First-principles data

When rock-salt LaTe (space group Fm-3m) is calculated with WC, the elastic stiffness constant C44 is 8.39 GPa and the Poisson's ratio (Voigt–Reuss–Hill average) is 0.330. When MnFeCo3Ni3 (space group R-3m) is calculated with SevenNet-0 (machine-learned potential), the elastic stiffness constant C44 is 39.75 GPa, the Poisson's ratio (Voigt–Reuss–Hill average) is 0.339, the speed of sound (longitudinal, polycrystalline) is 4.688 km s⁻¹, the transverse wave speed cT in a polycrystalline solid is 2.317 km s⁻¹ and the θD^el is 347.1 K. When rhombohedral WNi (space group R-3m) is calculated with EAM (force field), the elastic stiffness constant C44 is 42.14 GPa, the Poisson's ratio (Voigt–Reuss–Hill average) is 0.397, the speed of sound (longitudinal, polycrystalline) is 3.546 km s⁻¹, the transverse wave speed cT in a polycrystalline solid is 1.463 km s⁻¹ and the θD^el is 202.7 K. We ran PET-OMAD-S (machine-learned potential) on tetragonal ordered AlP0.8As0.2 (space group I-4) and found that its elastic stiffness constant C44 is 54.08 GPa, its Poisson's ratio (Voigt–Reuss–Hill average) is 0.278, its Vickers hardness HV from an empirical formula is 6.223 GPa, its speed of sound (longitudinal, polycrystalline) is 7.117 km s⁻¹, its transverse wave speed cT in a polycrystalline solid is 3.944 km s⁻¹ and its θD^el is 474.7 K. When trigonal Al2GaNAs2 (space group P3m1) is calculated with PET-OMat-S (machine-learned potential), the elastic stiffness constant C44 is 33.48 GPa, the Poisson's ratio (Voigt–Reuss–Hill average) is 0.312, the Vickers hardness HV from an empirical formula is 4.888 GPa, the speed of sound (longitudinal, polycrystalline) is 5.366 km s⁻¹, the transverse wave speed cT in a polycrystalline solid is 2.804 km s⁻¹ and the θD^el is 348.0 K. We ran MACE-MPA-0 (machine-learned potential) on tetragonal CoIrSi4 (space group P4/mmm) and found that its elastic stiffness constant C44 is 62.74 GPa. When tetragonal CsKMgSe2 (space group P-4m2) is calculated with PET-OMAD-S (machine-learned potential), the elastic stiffness constant C44 is 7.71 GPa, the Poisson's ratio (Voigt–Reuss–Hill average) is 0.334, the speed of sound (longitudinal, polycrystalline) is 3.358 km s⁻¹, the transverse wave speed cT in a polycrystalline solid is 1.677 km s⁻¹ and the θD^el is 174.0 K. We ran MACE-MPA-0 (machine-learned potential) on rutile titania (space group P42/mnm) (cell parameters taken from MoO2) and found that its elastic stiffness constant C44 is 67.09 GPa, its Poisson's ratio (Voigt–Reuss–Hill average) is 0.259, its speed of sound (longitudinal, polycrystalline) is 7.587 km s⁻¹, its transverse wave speed cT in a polycrystalline solid is 4.330 km s⁻¹ and its θD^el is 622.3 K. In experiments on unstrained TiO2 (P42/mnm), the C44 is 124 GPa. In experiments on unstrained TiO2 (rutile, P42/mnm), the Poisson's ratio is 0.278 (single crystal, 298 K, Hill average from single-crystal constants, ultrasonic pulse), the longitudinal speed of sound is 9.21 km/s, the transverse speed of sound is 5.04 km/s (isotropic polycrystalline average) and the Debye temperature is 781 K (from elastic constants, averaged acoustic velocities). When BaCaNb2O6 (space group P4/mmm) is calculated with SevenNet-l3i5 (machine-learned potential), the elastic stiffness constant C44 is 36.36 GPa, the Poisson's ratio (Voigt–Reuss–Hill average) is 0.335, the speed of sound (longitudinal, polycrystalline) is 6.742 km s⁻¹, the transverse wave speed cT in a polycrystalline solid is 3.356 km s⁻¹ and the θD^el is 467.3 K. When trigonal HfTaNb4N6 (space group P3m1) is calculated with MACE-MPA-0 (machine-learned potential), the elastic stiffness constant C44 is 120.2 GPa, the Poisson's ratio (Voigt–Reuss–Hill average) is 0.309, the speed of sound (longitudinal, polycrystalline) is 7.646 km s⁻¹, the transverse wave speed cT in a polycrystalline solid is 4.022 km s⁻¹ and the θD^el is 601.2 K. When tetragonal RuNiTi2 (space group P4/mmm) is calculated with PET-OMat-S (machine-learned potential), the elastic stiffness constant C44 is 62.59 GPa, the Poisson's ratio (Voigt–Reuss–Hill average) is 0.347, the speed of sound (longitudinal, polycrystalline) is 5.818 km s⁻¹, the transverse wave speed cT in a polycrystalline solid is 2.816 km s⁻¹ and the θD^el is 389.8 K. When tetragonal Pb2TiVO6 (space group P4/mmm) is calculated with SevenNet-l3i5 (machine-learned potential), the elastic stiffness constant C44 is 78.50 GPa, the Poisson's ratio (Voigt–Reuss–Hill average) is 0.314, the speed of sound (longitudinal, polycrystalline) is 5.590 km s⁻¹, the transverse wave speed cT in a polycrystalline solid is 2.912 km s⁻¹ and the θD^el is 419.6 K. We ran GGA-PBEsol on NbTaMo2 (space group Fm-3m) and found that its elastic stiffness constant C44 is 73.71 GPa, its ħω_p (directional average) is 8.260 eV, its ⟨ρλ⟩ (orientational average) is 6.510 10⁻¹⁶ Ω m², its Poisson's ratio (Voigt–Reuss–Hill average) is 0.332, its speed of sound (longitudinal, polycrystalline) is 5.540 km s⁻¹ and its transverse wave speed cT in a polycrystalline solid is 2.778 km s⁻¹. We ran GGA-PBE on InGaAs2 (space group P3m1) (remark: doubtful) and found that its elastic stiffness constant C44 is 24.73 GPa, its Poisson's ratio (Voigt–Reuss–Hill average) is 0.270, its Vickers hardness HV from an empirical formula is 4.146 GPa, its speed of sound (longitudinal, polycrystalline) is 4.093 km s⁻¹, its transverse wave speed cT in a polycrystalline solid is 2.298 km s⁻¹ and its θD^el is 254.7 K. We ran PET-OMat-S (machine-learned potential) on ZnHgSSe (space group R3m) and found that its elastic stiffness constant C44 is 19.52 GPa, its Poisson's ratio (Voigt–Reuss–Hill average) is 0.317, its speed of sound (longitudinal, polycrystalline) is 3.614 km s⁻¹, its transverse wave speed cT in a polycrystalline solid is 1.869 km s⁻¹ and its θD^el is 212.4 K. When AuInSn (space group F-43m) is calculated with GGA-PBEsol, the elastic stiffness constant C44 is 15.99 GPa, the Poisson's ratio (Voigt–Reuss–Hill average) is 0.395, the speed of sound (longitudinal, polycrystalline) is 3.133 km s⁻¹, the transverse wave speed cT in a polycrystalline solid is 1.304 km s⁻¹ and the θD^el is 152.4 K. When trigonal Mg3Co5O8 (space group P3m1) is calculated with MACE-MPA-0 (machine-learned potential) (remark: not the ground state), the elastic stiffness constant C44 is 48.78 GPa, the Poisson's ratio (Voigt–Reuss–Hill average) is 0.344, the speed of sound (longitudinal, polycrystalline) is 7.014 km s⁻¹, the transverse wave speed cT in a polycrystalline solid is 3.424 km s⁻¹ and the θD^el is 495.8 K. When Zn6SeTe5 (space group P3m1) is calculated with MACE-MPA-0 (machine-learned potential), the elastic stiffness constant C44 is 18.16 GPa, the Poisson's ratio (Voigt–Reuss–Hill average) is 0.306, the speed of sound (longitudinal, polycrystalline) is 3.741 km s⁻¹, the transverse wave speed cT in a polycrystalline solid is 1.979 km s⁻¹ and the θD^el is 214.8 K. When trigonal In2GaSb3 (space group P3m1) is calculated with GGA-PBE, the elastic stiffness constant C44 is 19.01 GPa. When NbP (space group I41md) is calculated with GGA-PBE, the elastic stiffness constant C44 is 97.64 GPa, the Poisson's ratio (Voigt–Reuss–Hill average) is 0.267, the speed of sound (longitudinal, polycrystalline) is 7.140 km s⁻¹, the transverse wave speed cT in a polycrystalline solid is 4.026 km s⁻¹ and the θD^el is 529.4 K. In experiments on it, the C44 is 109 GPa (tetragonal non-centrosymmetric, single crystal, 77 K, ultrasound pulse-echo). When tetragonal CuZnO2 (space group P-4m2) is calculated with SevenNet-l3i5 (machine-learned potential), the elastic stiffness constant C44 is 17.08 GPa, the Poisson's ratio (Voigt–Reuss–Hill average) is 0.444, the speed of sound (longitudinal, polycrystalline) is 5.019 km s⁻¹, the transverse wave speed cT in a polycrystalline solid is 1.587 km s⁻¹ and the θD^el is 234.8 K. We ran GGA-PBEsol on trigonal In2GaP3 (space group P3m1) (cell parameters taken from In2GaAs3) and found that its elastic stiffness constant C44 is 30.34 GPa. When hexagonal MoPb2 (space group P6222) is calculated with r²SCAN, the elastic stiffness constant C44 is 47.20 GPa, the Poisson's ratio (Voigt–Reuss–Hill average) is 0.308, the speed of sound (longitudinal, polycrystalline) is 3.506 km s⁻¹, the transverse wave speed cT in a polycrystalline solid is 1.846 km s⁻¹ and the θD^el is 219.1 K. We ran Stillinger-Weber (force field) on rhombohedral ordered Cd0.4Zn0.6S0.8Se0.2 (space group R3m) and found that its elastic stiffness constant C44 is 27.95 GPa.